Computed values

We ran hybrid DFT (HSE06) on Au2Ba2Sn (010) (Immm) (t_film = 6.4 Å) and found that its theoretical band gap is 0.44 eV.
We ran hybrid DFT (HSE06) on La3NPSb (010) (P21/m) (t_film = 12.9 Å) and found that its theoretical band gap is 0.80 eV.
When IrRh2Ta3 (101) (P4/mmm) (t_film = 11.0 Å) is calculated with DFT (PBEsol), the theoretical band gap is 0.00 eV.
We ran hybrid DFT (HSE06) on the (010) surface of Hf2CoAu (P21/m) (8.3 Å film) and found that its theoretical band gap is 0.00 eV.
When OSc2 (101) (I41/amd) (t_film = 11.9 Å) is calculated with r²SCAN+D3(BJ)-ATM, the theoretical band gap is 0.00 eV.
We ran hybrid DFT (HSE06) on KCdFCl2 (P21/m) and found that its theoretical band gap is 5.34 eV.
We ran DFT (r2SCAN) on LaNaO6Sn2 (P4/mmm) and found that its theoretical band gap is 2.45 eV.
When Hf2RhZn (110) (P4/mmm) (t_film = 11.6 Å) is calculated with hybrid DFT (HSE06), the theoretical band gap is 0.00 eV.
When CNi6Zn2 (111) (Fm-3m) (t_film = 16.6 Å) is calculated with PBEsol+DMFT, the theoretical band gap is 0.00 eV.
When GeSeTe (I212121) is calculated with hybrid DFT (HSE06), the theoretical band gap is 1.00 eV.
We ran hybrid DFT (HSE06) on a (001) film of CeTeCl (about 8 Å thick) (remark: doubtful) and found that its theoretical band gap is 1.72 eV.
When Mg2SrZn2 (100) (I4/mmm) (t_film = 6.6 Å) is calculated with HSEsol, the theoretical band gap is 0.00 eV.
We ran DFT (r2SCAN) on BaCo2F6 (11-20) (P-31m) (t_film = 8.0 Å) and found that its theoretical band gap is 1.75 eV.
We ran hybrid DFT (HSE06) on La5RuTe4 (I4/m) and found that its theoretical band gap is 0.00 eV.
When HgSTe3Zn3 (010) (Amm2) (t_film = 8.5 Å) is calculated with HISS, the theoretical band gap is 1.37 eV.
We ran hybrid DFT (HSE06) on As4Ga5N (100) (Imm2) (t_film = 7.7 Å) and found that its theoretical band gap is 2.03 eV.
When Cd5HgS2Se4 (P1) is calculated with BLYP, the theoretical band gap is 0.56 eV.
We ran DFT (r2SCAN) on Rh5Sn (010) (Cmmm) (t_film = 11.6 Å) and found that its theoretical band gap is 0.00 eV.
When a (110) surface slab of GaHf2Nb (approx. thickness 7 Å, Al instead of the outermost Ga) is calculated with DFT (r2SCAN), the theoretical band gap is 0.00 eV.
When a sheet of RhTeCl (C2/m) (3 layers) is calculated with HSE06+D3(BJ), the theoretical band gap is 1.81 eV. Experimentally, bulk RhTeCl (C2/m) has a band gap of 0.7 eV (295 K, transmission EELS excitation onset).
When Br6Ge2Pb (C2/m) is calculated with HISS, the theoretical band gap is 3.33 eV.
We ran r²SCAN0 on SSe3Zr2 (Pmn21) and found that its theoretical band gap is 2.11 eV.
We ran hybrid DFT (HSE06) on the (100) surface of SrMgPd2Ga (I-4m2) (8.4 Å film) and found that its theoretical band gap is 0.00 eV.
When the (010) surface of HfIrAl2 (Cmcm) (14.3 Å film) is calculated with rev-vdW-DF2, the theoretical band gap is 0.00 eV.